{"compound": "Ag2CdSnTe4", "space_group": "I-42m", "method": "DFT-PBEsol", "Voigt–Reuss–Hill shear modulus [GPa]": 13.37, "VRH-averaged elastic modulus E [GPa]": 36.48, "elastic tensor component C11 [GPa]": 55.37, "elastic tensor component C12 [GPa]": 39.27, "elastic tensor component C13 [GPa]": 39.29, "elastic tensor component C33 [GPa]": 55.00}
{"compound": "BaSrCdMoO6", "space_group": "F-43m", "system": "in the BaSrZnMoO6 lattice", "method": "PET-MAD-S 1.6 (machine-learned potential)", "remark": "without LO-TO splitting", "ω_max(Γ) [cm⁻¹]": 932}
{"compound": "SrCaCd4Se6", "space_group": "C2", "method": "DFT-r2SCAN", "remark": "doubtful: the cell and its end members may not have kept one structure", "mixing energy relative to SrCa5Se6 and SrCd5Se6 in the C2/m structure [meV atom⁻¹]": 13.74}
{"compound": "NaF", "space_group": "P6_3/mmc", "expt.": "NaF (Fm-3m): band gap = 11.5 eV", "method": "TASK", "calculated direct gap E_g,dir [eV]": 9.535}
{"compound": "Au2CrO2", "space_group": "P-3m1", "system": "-0.5% biaxial strain parallel to (0001)", "method": "CHGNet 0.3.0 (machine-learned potential)", "V/N [Å^3/atom]": 13.7}
{"compound": "Nb5WSn2", "space_group": "P-4m2", "method": "DFT-PBEsol", "calculated bandgap [eV]": 0.00}
{"compound": "ZnHfN2", "space_group": "P3m1", "method": "QSGW", "calculated direct gap E_g,dir [eV]": 3.934}
{"compound": "NiNb2O6", "space_group": "C2/m", "method": "DFT-HSE06", "ΔE_f [eV/atom]": -2.43}